Task: estimate the LC-ωPBE result for monoclinic nickel tungstate (on the r2SCAN+U structure).
Answer: computed lowest direct bandgap 9.37 eV
In the lab, NiWO4 (P2/c) shows a smallest direct gap of 3.0 eV (nanostructure, UV-Vis-NIR absorbance).

Q: What does HISS give for corundum-type chromia (on the r2SCAN+U structure)?
A: The computed lowest direct bandgap is 5.82 eV.
Experiment gives Cr2O3 (corundum, R-3c) a smallest direct gap of 3.2 eV (film, 300 K, UV-Vis-IR absorption).

Task: estimate the MS2 result for orthorhombic aluminum tungstate.
Answer: computed lowest direct bandgap 4.88 eV

Task: estimate the HISS result for cubic magnesium silicide (on the r2SCAN structure).
Answer: computed lowest direct bandgap 2.90 eV
Experiment gives it a smallest direct gap of 2.17 eV (roughly, at 77 K, by reflectivity).

Q: What does TASK give for RbCuZrS3 (Cmcm) (on the r2SCAN structure)?
A: The computed lowest direct bandgap is 1.21 eV.
In the lab, it shows a band gap of 1.44 eV (diffuse reflectance).

Task: estimate the PBE0 result for CeRu4P12 (Im-3) (on the r2SCAN structure).
Answer: computed lowest direct bandgap 0.85 eV
As measured, it has an optical gap of 0.2 eV (filled skutterudite, optical).

Task: estimate the G₀W₀@PBE result for LiGaS2 (Pna21) (on the r2SCAN structure).
Answer: computed lowest direct bandgap 4.60 eV
As measured, it has a band gap of 4.15 eV (orthorhombic Pna21, single crystal, optical absorption).

Task: estimate the r²SCAN0 result for NaH (Fm-3m).
Answer: computed lowest direct bandgap 6.94 eV

Task: estimate the r²SCANh result for sodium metaborate (NaBO2) (R-3c).
Answer: computed lowest direct bandgap 5.81 eV

Q: What does HLE17 give for BaAl4Se7 (Pc) (on the r2SCAN+rVV10 structure)?
A: The computed lowest direct bandgap is 3.22 eV.

Task: estimate the PBE0 result for lithium azide (LiN3) (C2/m).
Answer: computed lowest direct bandgap 6.36 eV

Task: estimate the HSE result for Tl2Hg3Te4 (C2/c) (on the r2SCAN+rVV10 structure).
Answer: computed lowest direct bandgap 1.31 eV
When Tl2Hg3Te4 (C2/c) is measured, the optical gap is 0.9 eV (at an unstated temperature).

Q: What does HSE give for thorium oxysulfide (ThOS) (P4/nmm)?
A: The computed lowest direct bandgap is 2.01 eV.
Experimentally, it has a band gap of 2.22 eV (single crystal, single-crystal optical absorption).

Task: estimate the B3LYP result for YMnO3 (P63cm).
Answer: computed lowest direct bandgap 2.88 eV
As measured, YMnO3 (P63cm) has an optical gap of 1.28 eV (hexagonal, single crystal, 298 K, absorption edge).

Q: What does G₀W₀@r²SCAN give for Tl2TeI6 (P21/c) (on the r2SCAN+rVV10 structure)?
A: The computed lowest direct bandgap is 2.56 eV.
Experiment gives Tl2TeI6 (P21/c) an optical gap of 1.47 eV (optical).

Task: estimate the B3LYP result for CsCdInTe3 (C2/c) (on the r2SCAN+rVV10 structure).
Answer: computed lowest direct bandgap 2.40 eV
In experiments on it, the band gap is 1.78 eV (monoclinic).

Q: What does evGW0 give for 2H-aluminum nitride (on the r2SCAN structure)?
A: The computed lowest direct bandgap is 6.56 eV.
Experiment gives it a band gap of 6.02 eV (wurtzite, 298 K).

Q: What does r²SCAN0 give for zirconium triiodide (ZrI3) (Pmmn)?
A: The computed lowest direct bandgap is 2.10 eV.

Task: estimate the MS2 result for strontium peroxide (SrO2) (I4/mmm).
Answer: computed lowest direct bandgap 3.63 eV

Q: What does r²SCAN+rVV10, corrected for spin-orbit coupling give for omeiite (OsAs2) (Pnnm)?
A: The computed lowest direct bandgap is 1.01 eV.

Task: estimate the HSE result for CsCdAuS2 (Cmme).
Answer: computed lowest direct bandgap 3.50 eV

Q: What does PBE0 give for AgCd2GaS4 (Pmn21) (on the r2SCAN structure)?
A: The computed lowest direct bandgap is 2.88 eV.
When it is measured, the optical gap is 2.15 eV (orthorhombic, 300 K).

Task: estimate the HSE result for Ba2B10O17 (P-1) (on the r2SCAN structure) (remark: it relaxed far from the starting structure).
Answer: computed lowest direct bandgap 7.72 eV

Q: What does PBE+U give for monoclinic Sr2CaWO6?
A: The computed lowest direct bandgap is 3.39 eV.
Experimentally, it has a band gap of 3.6 eV (powder, diffuse reflectance).

Q: What does B3LYP give for Ba3Ho2P4S16 (Pbcn) (remark: 4f levels left out)?
A: The computed lowest direct bandgap is 3.87 eV.

Q: What does r²SCAN0 give for Rb2ZrF6 (P-3m1)?
A: The computed lowest direct bandgap is 10.53 eV.

Task: estimate the HSE result for 2H-tungsten diselenide.
Answer: computed lowest direct bandgap 2.06 eV
When WSe2 (P63/mmc) is measured, the smallest direct gap is 1.71 eV (2H, 77 K, A exciton transition energy, exciton binding not added).

Task: estimate the HISS result for calcium metavanadate (CaV2O6) (C2/m) (on the r2SCAN structure).
Answer: computed lowest direct bandgap 5.31 eV

Q: What does HSE06+D3 give for brucite (magnesium hydroxide)?
A: The computed lowest direct bandgap is 6.56 eV.

Q: What does r²SCAN0 give for iron(II) iodide (FeI2) (P-3m1)?
A: The computed lowest direct bandgap is 4.18 eV.

Task: estimate the G₀W₀@r²SCAN result for ZrSeS (P3m1) (on the r2SCAN+rVV10 structure).
Answer: computed lowest direct bandgap 2.28 eV

Task: estimate the optB88-vdW result for β-potassium hexafluoroaluminate.
Answer: computed lowest direct bandgap 6.74 eV